Relaxed structures from a DFT study of Sn on Si's site in ZrSiO4 (I41/amd)

They can include metastable forms and reference structures, such as a clean host or a free molecule. Learned potentials proposed many of the starting structures, and made any amorphous part.

A periodic cell (O64Si15SnZr16, charge +2), relaxed in HSE06 with forces of up to 0.33 eV/Å left:
96
Lattice="6.6226 -6.6226 5.988 6.6226 6.6226 5.988 -6.6226 -6.6226 5.988" pbc="T T T"
O -1.241 -1.747 2.689
O 1.186 -1.626 2.661
Si -0.019 -1.665 3.758
Zr 3.482 1.586 3.908
O 3.291 -2.907 4.144
O 3.298 -0.483 4.173
O -0.003 -2.899 4.818
O -0.016 -0.484 4.871
Zr 0.017 -4.967 5.235
Si 3.256 -1.698 5.231
O -2.246 -4.964 5.623
O 2.074 -4.967 5.65
O 4.475 -5.046 5.569
O 4.642 1.622 5.719
O 2.19 1.613 5.795
O -4.871 -5.078 6.167
O 2.065 -1.708 6.337
O 4.478 -1.605 6.278
Zr 6.528 -1.509 6.569
Si 3.308 -4.988 6.707
Si -3.336 -5.064 6.786
O 6.261 -3.528 6.815
Zr -0.009 -1.66 6.758
Si 3.423 1.634 6.797
Zr 6.587 4.926 6.808
O -0.02 -6.162 7.104
O -0.013 -3.743 7.139
O 6.717 0.477 7.154
O 6.656 2.895 7.152
O 3.289 -6.201 7.785
O -3.519 -3.806 7.843
O 3.364 -3.772 7.782
O 3.418 2.863 7.845
O -3.193 -6.22 7.882
O 6.186 -5.885 7.948
O 3.4 0.424 7.865
Sn 7.503 -4.274 8.025
Zr -3.312 -8.311 8.22
Zr 3.293 -8.285 8.223
Si 0.048 -4.96 8.202
Zr 3.287 -1.676 8.239
Si 6.658 1.678 8.231
O -1.226 -8.224 8.568
O 1.216 -8.179 8.567
O 7.765 -2.063 8.621
O 5.371 -1.562 8.617
O -1.22 -1.593 8.694
O 1.196 -1.595 8.701
O 5.54 -5.234 9.114
O 1.277 -4.954 9.265
O -1.139 -4.907 9.306
O 5.447 1.649 9.312
O 7.861 1.674 9.305
Si -0.004 -8.175 9.616
Zr 3.371 -5.007 9.657
O 8.074 -5.019 9.65
Si 6.55 -1.72 9.704
Zr 3.376 1.643 9.664
Zr 9.914 1.64 9.678
Si -0.008 -1.562 9.796
O 3.317 -7.102 10.138
O 3.314 -2.873 10.118
O 9.852 -0.473 10.103
O 3.211 -9.546 10.181
O 10.034 -2.895 10.152
O 3.235 -0.413 10.188
O 0.004 -9.412 10.631
O -0.019 -6.978 10.723
O 6.683 -0.484 10.747
O 6.494 -2.949 10.757
O 0.006 -2.813 10.839
O -0.036 -0.37 10.939
Zr -0.146 -11.443 11.088
Si 3.274 -8.31 11.233
Zr 0.109 -4.895 11.195
Si 3.275 -1.667 11.219
Si 9.938 -1.676 11.213
Zr 6.725 -5.031 11.265
O 2.157 -4.965 11.599
O 4.589 -4.997 11.556
O 2.056 -8.27 12.311
O 4.492 -8.349 12.329
O 2.072 -1.652 12.327
O 4.509 -1.663 12.268
O 8.714 -1.723 12.268
O 11.145 -1.615 12.311
Si 3.385 -4.982 12.662
Zr 6.61 -1.664 12.666
O 6.691 -3.743 13.133
O 6.669 -6.181 13.16
O 3.336 -6.198 13.755
O 3.356 -3.775 13.752
Zr 3.346 -8.261 14.226
Si 6.687 -4.948 14.207
O 5.419 -4.942 15.233
O 7.865 -4.955 15.342

A periodic cell (O64Si15SnZr16), relaxed in HSE06 with forces of up to 0.29 eV/Å left:
96
Lattice="6.6226 -6.6226 5.988 6.6226 6.6226 5.988 -6.6226 -6.6226 5.988" pbc="T T T"
O -1.212 -1.611 2.663
O 1.213 -1.61 2.664
Si 0 -1.646 3.741
Zr 3.351 1.655 3.805
O 3.313 -2.866 4.166
O 3.334 -0.438 4.169
O 0.001 -2.874 4.805
O -0.001 -0.446 4.84
Zr 0 -4.968 5.238
Si 3.316 -1.652 5.241
O -4.523 -4.969 5.641
O 4.522 -4.967 5.641
O -2.094 -4.967 5.676
O 2.094 -4.967 5.675
O 4.553 1.655 5.685
O 2.116 1.655 5.772
O 2.101 -1.656 6.313
O 4.531 -1.634 6.311
Si -3.322 -4.968 6.739
Si 3.323 -4.968 6.739
Zr 0 -1.673 6.721
Zr 6.623 -1.617 6.675
Zr 6.623 4.93 6.676
Si 3.351 1.655 6.788
O 6.621 -6.284 6.901
O 6.624 -3.648 6.899
O 0.001 -6.176 7.14
O 0.001 -3.759 7.139
O 6.623 0.445 7.171
O 6.623 2.868 7.172
O -3.355 -6.18 7.817
O 3.356 -6.18 7.817
O -3.359 -3.756 7.817
O 3.358 -3.756 7.817
O 3.367 0.434 7.851
O 3.366 2.876 7.852
Zr -3.319 -8.272 8.231
Zr 3.319 -8.271 8.233
Si 0.001 -4.967 8.221
Sn 6.623 -4.964 8.232
Zr 3.319 -1.664 8.234
Si 6.623 1.656 8.248
O -1.221 -8.223 8.616
O 1.221 -8.223 8.616
O -1.222 -1.712 8.617
O 1.222 -1.712 8.617
O 5.411 -1.702 8.651
O 7.835 -1.702 8.651
O -1.212 -4.967 9.296
O 1.213 -4.967 9.296
O 5.413 1.655 9.328
O 7.833 1.655 9.328
O 5.307 -4.97 9.567
O 7.94 -4.973 9.568
Si 0 -8.238 9.68
Si 0 -1.696 9.679
Si 6.623 -1.667 9.729
Zr 3.328 1.655 9.749
Zr 9.918 1.655 9.748
Zr 3.275 -4.967 9.794
O 3.31 -9.489 10.154
O 3.291 -7.06 10.157
O 3.29 -2.875 10.157
O 9.955 -2.875 10.157
O 3.311 -0.446 10.155
O 9.935 -0.446 10.155
O 0 -9.474 10.695
O 0 -0.461 10.695
O 0 -7.037 10.783
O 0 -2.896 10.783
O 6.624 -2.869 10.824
O 6.623 -0.439 10.792
Zr 0 -11.591 11.123
Si 3.308 -8.275 11.228
Zr 0 -4.966 11.227
Si 3.308 -1.66 11.229
Si 9.938 -1.66 11.228
Zr 6.622 -4.969 11.337
O 2.071 -4.968 11.673
O 4.508 -4.968 11.76
O 2.092 -8.256 12.298
O 4.522 -8.279 12.301
O 2.092 -1.677 12.298
O 4.523 -1.657 12.301
O 8.724 -1.657 12.301
O 11.153 -1.678 12.299
Zr 6.623 -1.64 12.706
Si 3.272 -4.967 12.776
O 6.623 -6.197 13.171
O 6.623 -3.738 13.171
O 3.256 -6.189 13.839
O 3.256 -3.746 13.84
Zr 3.304 -8.286 14.221
Si 6.623 -4.967 14.221
O 5.395 -4.967 15.273
O 7.851 -4.967 15.273

A periodic cell (O64Si15SnZr16, charge -1, net moment 1 μB), relaxed in HSE06 with forces of up to 0.12 eV/Å left:
96
Lattice="6.6226 -6.6226 5.988 6.6226 6.6226 5.988 -6.6226 -6.6226 5.988" pbc="T T T"
O 0.435 0.274 0.764
O -1.195 -1.635 2.619
O 1.236 -1.647 2.673
Si 0.004 -1.634 3.72
Zr 3.247 1.65 3.767
O 3.332 -2.879 4.181
O 3.327 -0.447 4.153
O -0.002 -2.854 4.799
O -0.049 -0.42 4.802
Zr 0.015 -4.958 5.236
Si 3.319 -1.653 5.238
O -4.452 -4.865 5.572
O -2.061 -4.967 5.679
O 2.118 -4.98 5.675
O 4.552 -5.02 5.669
O 4.53 1.644 5.668
O 2.101 1.652 5.741
O 2.092 -1.634 6.294
O 4.526 -1.647 6.32
Zr 6.648 4.919 6.625
Si -3.31 -4.962 6.724
Zr -0.008 -1.657 6.702
Zr 6.621 -1.732 6.71
Si 3.339 -4.967 6.752
Si 3.336 1.652 6.766
O 6.63 -3.748 6.973
O 0.011 -6.173 7.146
O 0.011 -3.755 7.136
O 6.632 2.837 7.149
O 6.616 0.406 7.173
O -3.356 -6.196 7.776
O -3.341 -3.763 7.816
O 3.318 -3.734 7.798
O 3.352 0.435 7.838
O 3.352 2.88 7.824
O 3.35 -6.164 7.855
Zr -3.317 -8.283 8.225
Zr 3.332 -8.262 8.231
Sn 6.356 -5.26 8.232
Si -0.018 -4.96 8.23
Zr 3.311 -1.665 8.235
Si 6.635 1.63 8.232
O -1.216 -8.248 8.626
O 1.23 -8.24 8.638
O -1.238 -1.754 8.588
O 1.208 -1.701 8.595
O 7.832 -1.698 8.647
O 5.399 -1.702 8.684
O -1.242 -4.981 9.289
O 1.189 -4.966 9.311
O 5.423 1.663 9.316
O 7.841 1.658 9.325
O 7.856 -4.953 9.493
Si -0.02 -1.725 9.65
Si 0.002 -8.26 9.697
O 5.247 -4.554 9.695
Si 6.632 -1.661 9.737
Zr 3.347 1.669 9.729
Zr 3.272 -4.945 9.833
Zr 9.938 1.642 9.758
O 3.347 -9.469 10.123
O 3.226 -2.846 10.142
O 9.935 -0.456 10.147
O 3.32 -7.049 10.162
O 9.935 -2.88 10.166
O 3.303 -0.425 10.17
O -0.073 -0.481 10.639
O 0.007 -9.495 10.723
O -0.007 -7.067 10.795
O 0.001 -2.914 10.764
O 6.63 -0.412 10.783
O 6.717 -2.804 10.889
Zr 0.061 -11.613 11.145
Si 3.312 -8.274 11.221
Zr -0.03 -5.006 11.225
Si 3.317 -1.656 11.226
Si 9.943 -1.658 11.228
Zr 6.606 -4.91 11.304
O 2.061 -4.972 11.685
O 4.495 -5.027 11.81
O 2.092 -8.286 12.286
O 4.516 -8.283 12.3
O 2.124 -1.756 12.305
O 4.546 -1.664 12.283
O 11.167 -1.651 12.289
O 8.747 -1.624 12.324
Zr 6.64 -1.626 12.721
Si 3.25 -4.989 12.799
O 6.62 -6.2 13.162
O 6.627 -3.736 13.176
O 3.225 -6.21 13.857
O 3.268 -3.764 13.858
Zr 3.292 -8.304 14.219
Si 6.619 -4.976 14.218
O 5.395 -4.97 15.274
O 7.859 -4.975 15.263

A periodic cell (O64Si15SnZr16, charge -2), relaxed in HSE06:
96
Lattice="6.6226 -6.6226 5.988 6.6226 6.6226 5.988 -6.6226 -6.6226 5.988" pbc="T T T"
O -1.195 -1.604 2.664
O 1.243 -1.629 2.707
O 1.358 1.274 3.656
Si 0.005 -1.653 3.753
Zr 3.311 1.61 3.842
O 3.386 -0.493 4.149
O 3.355 -2.917 4.22
O -0.006 -2.901 4.798
O -0.08 -0.509 4.899
Zr -0.03 -4.978 5.244
Si 3.32 -1.668 5.254
O 4.379 -5.272 5.532
O -2.122 -4.957 5.681
O 2.031 -4.972 5.689
O -4.551 -4.914 5.669
O 4.549 1.65 5.702
O 2.12 1.677 5.82
O 2.078 -1.66 6.301
O 4.49 -1.488 6.346
O 5.806 -3.645 6.539
Si 3.301 -5.002 6.717
Zr -0.015 -1.684 6.744
Zr 6.605 -1.741 6.667
Zr 6.641 5.108 6.73
Si -3.344 -4.976 6.758
Si 3.365 1.663 6.813
O 6.663 -6.124 7.017
O 6.59 0.452 7.14
O -0.024 -6.183 7.154
O -0.02 -3.764 7.163
O 6.631 2.898 7.18
O -3.306 -6.219 7.794
O 3.334 -6.179 7.837
O 3.325 -3.749 7.758
O -3.323 -3.785 7.866
O 3.341 0.448 7.886
O 3.379 2.893 7.864
Zr -3.293 -8.283 8.246
Zr 3.345 -8.257 8.234
Si 0.012 -4.979 8.249
Sn 6.896 -4.399 8.181
Zr 3.325 -1.659 8.232
Si 6.601 1.659 8.222
O -1.182 -8.279 8.631
O 1.257 -8.163 8.575
O -1.218 -1.7 8.648
O 1.223 -1.685 8.638
O 5.413 -1.698 8.661
O 7.868 -1.463 8.666
O -1.193 -4.989 9.331
O 1.243 -4.965 9.299
O 5.395 1.648 9.323
O 7.811 1.63 9.317
O 5.398 -4.944 9.466
Si 0.067 -8.224 9.672
Si 0.005 -1.692 9.715
Si 6.651 -1.653 9.714
Zr 9.883 1.606 9.727
Zr 3.399 -4.967 9.754
Zr 3.291 1.663 9.768
O 3.324 -9.481 10.148
O 3.304 -2.87 10.144
O 9.92 -0.498 10.105
O 3.318 -7.062 10.181
O 9.919 -2.904 10.176
O 3.314 -0.442 10.179
O 0.241 -9.467 10.646
O -0.011 -0.457 10.743
O 0.009 -7.052 10.791
O 0.018 -2.884 10.806
O 6.72 -2.871 10.795
O 6.578 -0.451 10.815
Zr -0.114 -11.573 11.159
Si 3.307 -8.287 11.24
Zr 0.024 -4.956 11.248
Si 3.316 -1.669 11.235
Si 9.95 -1.671 11.223
Zr 6.652 -5.027 11.252
O 2.102 -4.968 11.663
O 4.534 -4.957 11.724
O 2.097 -8.304 12.32
O 4.511 -8.319 12.325
O 2.106 -1.664 12.313
O 4.538 -1.7 12.3
O 11.164 -1.658 12.297
O 8.742 -1.633 12.298
Zr 6.641 -1.658 12.698
Si 3.3 -4.964 12.752
O 6.606 -6.205 13.169
O 6.643 -3.737 13.154
O 3.307 -6.192 13.81
O 3.27 -3.749 13.829
Zr 3.292 -8.303 14.229
Si 6.627 -4.963 14.21
O 7.853 -4.99 15.26
O 5.385 -4.939 15.258

A periodic cell (O64Si15SnZr16, charge +1, net moment 1 μB), relaxed in HSE06 with forces of up to 0.13 eV/Å left:
96
Lattice="6.6226 -6.6226 5.988 6.6226 6.6226 5.988 -6.6226 -6.6226 5.988" pbc="T T T"
O -1.205 -1.61 2.653
O 1.206 -1.609 2.652
Si 0.001 -1.638 3.744
Zr 3.363 1.641 3.808
O 3.336 -2.888 4.174
O 3.327 -0.454 4.17
O 0.001 -2.879 4.795
O 0 -0.462 4.865
Zr 0.002 -4.96 5.246
Si 3.316 -1.667 5.243
O -4.573 -5.038 5.696
O -2.119 -4.959 5.668
O 2.122 -4.96 5.668
O 4.578 -5.038 5.7
O 4.559 1.648 5.684
O 2.119 1.643 5.767
O 2.105 -1.679 6.324
O 4.535 -1.626 6.306
Zr 6.624 -1.545 6.64
Zr 0.001 -1.678 6.73
Zr 6.623 4.865 6.704
Si -3.328 -4.987 6.752
Si 3.331 -4.987 6.753
O 6.628 -3.584 6.798
Si 3.355 1.648 6.785
O 6.621 -6.189 7.006
O 0.001 -6.171 7.125
O 0.001 -3.755 7.135
O 6.623 0.458 7.173
O 6.624 2.865 7.174
O -3.319 -6.194 7.828
O 3.319 -6.195 7.829
O -3.393 -3.768 7.822
O 3.395 -3.768 7.823
O 3.377 2.871 7.848
O 3.372 0.43 7.854
Zr -3.31 -8.276 8.237
Zr 3.311 -8.277 8.236
Si 0 -4.966 8.213
Zr 3.313 -1.671 8.235
Sn 6.621 -4.639 8.309
Si 6.624 1.657 8.258
O -1.219 -8.206 8.592
O 1.221 -8.206 8.592
O -1.217 -1.685 8.638
O 1.219 -1.685 8.638
O 5.417 -1.736 8.638
O 7.831 -1.734 8.638
O -1.208 -4.958 9.292
O 1.208 -4.958 9.293
O 5.414 1.654 9.333
O 7.833 1.653 9.333
Si 0.001 -8.214 9.649
O 5.298 -5.043 9.564
O 7.947 -5.042 9.562
Si 0.001 -1.662 9.707
Si 6.624 -1.665 9.722
Zr 3.336 1.641 9.741
Zr 9.911 1.641 9.742
Zr 3.259 -4.982 9.796
O 3.289 -9.51 10.162
O 3.298 -7.077 10.158
O 3.276 -2.884 10.16
O 9.971 -2.884 10.16
O 3.319 -0.451 10.15
O 9.929 -0.451 10.151
O 0.001 -9.458 10.645
O 0.001 -7.02 10.762
O 0.001 -2.883 10.795
O 6.623 -2.902 10.78
O 0.001 -0.446 10.763
O 6.623 -0.446 10.787
Zr 0.002 -11.538 11.074
Si 3.309 -8.289 11.231
Zr 0 -4.954 11.208
Si 3.301 -1.664 11.226
Si 9.946 -1.664 11.226
Zr 6.623 -5.005 11.346
O 2.064 -4.975 11.673
O 4.504 -4.979 11.756
O 4.52 -8.301 12.313
O 2.09 -8.247 12.294
O 4.518 -1.678 12.295
O 8.729 -1.678 12.294
O 2.079 -1.646 12.301
O 11.168 -1.646 12.301
Zr 6.624 -1.642 12.688
Si 3.268 -4.974 12.773
O 6.623 -6.197 13.175
O 6.623 -3.737 13.157
O 3.253 -6.192 13.842
O 3.246 -3.752 13.837
Zr 3.311 -8.294 14.223
Si 6.623 -4.959 14.211
O 5.394 -4.96 15.268
O 7.853 -4.961 15.267

A periodic cell (O64Si15SnZr16, charge +4, net moment 2 μB), relaxed in DD-RSH-CAM with forces of up to 0.18 eV/Å left:
96
Lattice="6.6226 -6.6226 5.988 6.6226 6.6226 5.988 -6.6226 -6.6226 5.988" pbc="T T T"
O 1.168 -1.604 2.616
O -1.219 -1.669 2.652
Si -0.011 -1.639 3.739
Zr 3.432 1.547 3.89
O 3.273 -2.903 4.135
O 3.27 -0.493 4.179
O 0.005 -2.858 4.801
O -0.014 -0.416 4.807
Zr 0.033 -4.957 5.221
Si 3.23 -1.71 5.224
O -2.198 -5.005 5.591
O 2.092 -4.958 5.65
O 4.506 -5.031 5.641
O 2.191 1.619 5.74
O 4.598 1.601 5.702
O -4.786 -4.989 6.197
O 2.057 -1.706 6.331
O 4.448 -1.659 6.277
Zr 6.446 -1.539 6.553
Si 3.291 -4.989 6.729
Zr 0.002 -1.649 6.736
Si -3.248 -5.101 6.768
Si 3.399 1.626 6.785
Zr 6.615 4.776 6.753
O 6.353 -3.634 6.919
O -0.034 -6.146 7.107
O -0.052 -3.734 7.14
O 6.687 0.42 7.14
O 6.647 2.807 7.141
O 3.267 -6.191 7.819
O -3.31 -3.789 7.817
O 3.331 -3.8 7.832
O 3.378 0.421 7.844
O 3.397 2.844 7.831
O -3.173 -6.225 7.881
Sn 7.929 -3.824 7.932
O 5.828 -5.853 8.098
Zr -3.308 -8.321 8.201
Zr 3.282 -8.297 8.222
Si -0.039 -4.95 8.193
Si 6.668 1.603 8.229
Zr 3.279 -1.685 8.255
O -1.223 -8.24 8.573
O 1.201 -8.212 8.582
O 5.397 -1.608 8.613
O 7.826 -1.933 8.672
O -1.166 -1.566 8.701
O 1.216 -1.607 8.702
O 5.456 -5.247 9.022
O 1.168 -4.956 9.285
O -1.196 -4.935 9.316
O 5.463 1.627 9.297
O 7.868 1.631 9.292
O 7.976 -4.952 9.459
Si -0.017 -8.21 9.623
Zr 3.399 1.633 9.646
Zr 3.129 -4.994 9.725
Si 6.547 -1.703 9.726
Zr 9.921 1.655 9.698
Si 0.036 -1.569 9.803
O 3.291 -2.88 10.13
O 10.001 -2.881 10.133
O 9.926 -0.456 10.128
O 3.266 -9.544 10.168
O 3.253 -7.108 10.171
O 3.258 -0.432 10.176
O -0.037 -9.42 10.671
O -0.038 -7.02 10.732
O 6.517 -2.952 10.748
O 0.014 -2.847 10.813
O 6.662 -0.485 10.766
O 0.003 -0.399 10.957
Zr -0.112 -11.449 11.092
Si 3.269 -8.334 11.245
Zr 0.031 -4.947 11.199
Si 3.291 -1.67 11.217
Si 9.947 -1.68 11.216
Zr 6.776 -4.979 11.339
O 4.563 -4.985 11.525
O 2.117 -4.968 11.627
O 2.058 -8.419 12.346
O 4.501 -8.283 12.319
O 2.091 -1.679 12.313
O 4.515 -1.668 12.265
O 8.725 -1.706 12.273
O 11.152 -1.65 12.308
Si 3.389 -4.964 12.653
Zr 6.611 -1.644 12.683
O 6.703 -3.758 13.144
O 6.687 -6.163 13.163
O 3.353 -6.171 13.748
O 3.36 -3.777 13.749
Si 6.688 -4.951 14.231
Zr 3.476 -8.155 14.251
O 5.434 -4.948 15.261
O 7.862 -4.95 15.36

A periodic cell (O64Si15SnZr16, charge +3, net moment 1 μB), relaxed in DD-RSH-CAM with forces of up to 0.19 eV/Å left:
96
Lattice="6.6226 -6.6226 5.988 6.6226 6.6226 5.988 -6.6226 -6.6226 5.988" pbc="T T T"
O -1.207 -1.662 2.643
O 1.175 -1.596 2.62
Si -0.007 -1.647 3.737
Zr 3.457 1.557 3.912
O 3.283 -2.904 4.136
O 3.29 -0.499 4.177
O 0.002 -2.88 4.786
O -0.003 -0.464 4.842
Zr 0.038 -4.959 5.226
Si 3.247 -1.711 5.227
O -2.249 -4.988 5.603
O 4.499 -5.042 5.603
O 2.097 -4.966 5.651
O 4.62 1.606 5.71
O 2.195 1.612 5.769
O -4.859 -5.073 6.222
O 2.069 -1.713 6.332
O 4.467 -1.642 6.271
Zr 6.492 -1.529 6.541
Si 3.315 -4.992 6.723
Zr 0.002 -1.655 6.734
Si -3.306 -5.099 6.775
O 6.325 -3.582 6.839
Si 3.41 1.628 6.788
Zr 6.612 4.804 6.752
O -0.027 -6.145 7.095
O -0.034 -3.744 7.128
O 6.702 0.438 7.146
O 6.655 2.831 7.143
O 3.282 -6.193 7.806
O -3.445 -3.802 7.816
O 3.354 -3.79 7.806
O 3.396 0.423 7.85
O 3.42 2.849 7.833
O -3.183 -6.226 7.884
Sn 7.737 -4.034 7.996
Zr -3.305 -8.321 8.204
Zr 3.299 -8.277 8.216
O 5.93 -5.592 8.195
Si 0 -4.954 8.191
Zr 3.286 -1.691 8.245
Si 6.668 1.625 8.229
O -1.217 -8.232 8.559
O 1.21 -8.195 8.562
O 7.791 -2.035 8.647
O 5.39 -1.599 8.614
O -1.189 -1.587 8.688
O 1.204 -1.605 8.691
O 5.434 -5.176 9.3
O 1.211 -4.959 9.269
O -1.173 -4.923 9.3
O 5.465 1.632 9.302
O 7.864 1.642 9.299
Si -0.006 -8.194 9.603
O 8.026 -4.997 9.581
Zr 3.403 1.637 9.642
Zr 3.238 -5.003 9.71
Si 6.548 -1.708 9.716
Zr 9.917 1.643 9.697
Si 0.016 -1.573 9.786
O 3.303 -2.872 10.123
O 10.02 -2.891 10.137
O 9.896 -0.476 10.111
O 3.249 -9.544 10.167
O 3.286 -7.112 10.151
O 3.25 -0.428 10.176
O -0.016 -9.415 10.63
O -0.029 -7.006 10.714
O 6.681 -0.48 10.746
O 6.519 -2.93 10.766
O 0.012 -2.837 10.812
O -0.014 -0.399 10.936
Zr -0.129 -11.445 11.068
Si 3.273 -8.324 11.233
Zr 0.071 -4.928 11.18
Si 3.288 -1.668 11.213
Si 9.95 -1.685 11.209
Zr 6.726 -5.001 11.289
O 2.13 -4.975 11.619
O 4.557 -4.99 11.582
O 2.06 -8.334 12.316
O 4.494 -8.318 12.32
O 2.089 -1.674 12.31
O 4.511 -1.665 12.263
O 8.734 -1.711 12.267
O 11.155 -1.643 12.299
Si 3.367 -4.976 12.677
Zr 6.619 -1.65 12.664
O 6.697 -3.751 13.134
O 6.678 -6.172 13.156
O 3.327 -6.187 13.764
O 3.336 -3.784 13.766
Zr 3.417 -8.212 14.229
Si 6.689 -4.951 14.206
O 5.431 -4.948 15.234
O 7.862 -4.954 15.342

A periodic cell (O64Si15SnZr16, charge +2), relaxed in DD-RSH-CAM with forces of up to 0.36 eV/Å left:
96
Lattice="6.6226 -6.6226 5.988 6.6226 6.6226 5.988 -6.6226 -6.6226 5.988" pbc="T T T"
O 1.178 -1.623 2.634
O -1.223 -1.749 2.663
Si -0.016 -1.654 3.739
Zr 3.468 1.584 3.916
O 3.291 -2.897 4.141
O 3.301 -0.487 4.174
O 0.005 -2.885 4.799
O -0.008 -0.484 4.853
Zr 0.041 -4.958 5.235
Si 3.26 -1.695 5.228
O -2.299 -4.972 5.621
O 4.489 -5.034 5.575
O 2.099 -4.972 5.653
O 4.636 1.621 5.708
O 2.204 1.596 5.799
O -4.914 -5.099 6.219
O 2.078 -1.703 6.332
O 4.479 -1.617 6.271
Zr 6.523 -1.524 6.553
Si 3.328 -4.987 6.714
Zr -0.001 -1.655 6.742
Si -3.368 -5.072 6.794
O 6.312 -3.532 6.792
Si 3.428 1.629 6.792
Zr 6.596 4.845 6.775
O -0.016 -6.146 7.092
O -0.013 -3.745 7.13
O 6.665 2.85 7.144
O 6.701 0.453 7.155
O 3.322 -6.189 7.793
O -3.544 -3.808 7.835
O 3.36 -3.777 7.785
O 3.429 2.85 7.84
O -3.215 -6.217 7.889
O 3.425 0.428 7.862
Sn 7.511 -4.252 8.029
Zr -3.307 -8.307 8.212
Zr 3.306 -8.276 8.216
O 6.133 -5.762 8.153
Si 0.036 -4.955 8.195
Zr 3.294 -1.681 8.243
Si 6.663 1.645 8.23
O -1.215 -8.209 8.554
O 1.216 -8.181 8.556
O 7.757 -2.075 8.63
O 5.374 -1.591 8.625
O -1.212 -1.604 8.683
O 1.193 -1.6 8.693
O 5.51 -5.124 9.281
O 1.255 -4.959 9.26
O -1.146 -4.918 9.295
O 5.463 1.647 9.315
O 7.86 1.656 9.299
Si 0 -8.18 9.597
Zr 3.393 1.642 9.65
Zr 3.366 -5.003 9.682
O 8.073 -4.938 9.66
Si 6.551 -1.715 9.707
Zr 9.912 1.64 9.683
Si -0.006 -1.571 9.781
O 3.321 -7.113 10.139
O 3.305 -2.866 10.123
O 10.038 -2.887 10.148
O 9.877 -0.48 10.102
O 3.222 -9.541 10.171
O 3.238 -0.423 10.178
O -0.01 -9.41 10.604
O -0.016 -7.001 10.718
O 6.679 -0.476 10.738
O 6.51 -2.909 10.792
O 0.008 -2.826 10.819
O -0.04 -0.393 10.924
Zr -0.141 -11.434 11.06
Si 3.276 -8.317 11.228
Zr 0.104 -4.919 11.174
Si 3.28 -1.663 11.214
Si 9.948 -1.676 11.208
Zr 6.706 -5.019 11.259
O 2.146 -4.975 11.61
O 4.564 -4.986 11.596
O 2.059 -8.279 12.3
O 4.483 -8.343 12.326
O 2.08 -1.665 12.314
O 4.499 -1.657 12.268
O 8.734 -1.707 12.265
O 11.151 -1.632 12.301
Si 3.362 -4.983 12.68
Zr 6.618 -1.661 12.653
O 6.689 -3.749 13.134
O 6.665 -6.179 13.152
O 3.32 -6.197 13.764
O 3.335 -3.784 13.765
Zr 3.358 -8.261 14.224
Si 6.686 -4.953 14.197
O 5.424 -4.95 15.223
O 7.86 -4.957 15.331

A periodic cell (O64Si15SnZr16), relaxed in DD-RSH-CAM with forces of up to 0.15 eV/Å left:
96
Lattice="6.6226 -6.6226 5.988 6.6226 6.6226 5.988 -6.6226 -6.6226 5.988" pbc="T T T"
O -1.205 -1.613 2.664
O 1.206 -1.612 2.664
Si 0 -1.648 3.741
Zr 3.352 1.655 3.809
O 3.313 -2.858 4.167
O 3.333 -0.443 4.17
O 0 -2.867 4.805
O -0.001 -0.454 4.837
Zr 0.001 -4.968 5.24
Si 3.316 -1.651 5.24
O -4.514 -4.968 5.643
O 4.514 -4.968 5.643
O -2.1 -4.967 5.675
O 2.101 -4.967 5.675
O 4.545 1.655 5.687
O 2.126 1.655 5.773
O 2.11 -1.655 6.313
O 4.524 -1.635 6.309
Si -3.319 -4.968 6.739
Si 3.32 -4.968 6.739
Zr 0.001 -1.674 6.718
Zr 6.623 -1.615 6.67
Zr 6.623 4.928 6.671
Si 3.352 1.655 6.79
O 6.622 -6.283 6.896
O 6.623 -3.651 6.896
O 0 -6.17 7.14
O 0 -3.765 7.14
O 6.623 0.452 7.17
O 6.623 2.86 7.171
O -3.353 -6.173 7.815
O 3.355 -6.173 7.815
O -3.356 -3.762 7.816
O 3.356 -3.762 7.816
O 3.364 0.442 7.853
O 3.364 2.869 7.853
Zr -3.319 -8.271 8.235
Zr 3.32 -8.271 8.234
Si 0 -4.968 8.221
Sn 6.623 -4.966 8.235
Zr 3.32 -1.664 8.234
Si 6.623 1.656 8.247
O -1.213 -8.227 8.614
O 1.214 -8.227 8.615
O -1.213 -1.708 8.615
O 1.214 -1.708 8.615
O 5.417 -1.7 8.652
O 7.829 -1.7 8.652
O -1.204 -4.967 9.297
O 1.204 -4.967 9.297
O 5.42 1.655 9.327
O 7.825 1.655 9.327
O 5.306 -4.968 9.572
O 7.94 -4.97 9.572
Si 0 -8.239 9.678
Si 0 -1.696 9.678
Si 6.623 -1.665 9.729
Zr 3.33 1.655 9.749
Zr 9.916 1.655 9.75
Zr 3.272 -4.968 9.797
O 3.31 -9.481 10.155
O 3.291 -7.066 10.158
O 3.29 -2.869 10.158
O 9.955 -2.869 10.158
O 3.311 -0.454 10.155
O 9.935 -0.454 10.155
O 0 -9.465 10.695
O 0 -0.47 10.695
O 0 -7.045 10.78
O 0 -2.89 10.781
O 6.623 -2.859 10.824
O 6.623 -0.446 10.793
Zr 0 -11.59 11.113
Si 3.307 -8.274 11.228
Zr 0 -4.967 11.228
Si 3.307 -1.661 11.228
Si 9.939 -1.661 11.228
Zr 6.623 -4.968 11.341
O 2.078 -4.968 11.675
O 4.498 -4.967 11.761
O 2.099 -8.257 12.297
O 4.514 -8.278 12.301
O 2.099 -1.677 12.298
O 4.514 -1.658 12.301
O 8.732 -1.657 12.301
O 11.147 -1.677 12.298
Zr 6.623 -1.638 12.707
Si 3.272 -4.968 12.778
O 6.623 -6.187 13.169
O 6.623 -3.748 13.168
O 3.259 -6.181 13.841
O 3.259 -3.754 13.841
Zr 3.303 -8.287 14.222
Si 6.623 -4.967 14.222
O 5.403 -4.967 15.275
O 7.843 -4.967 15.275
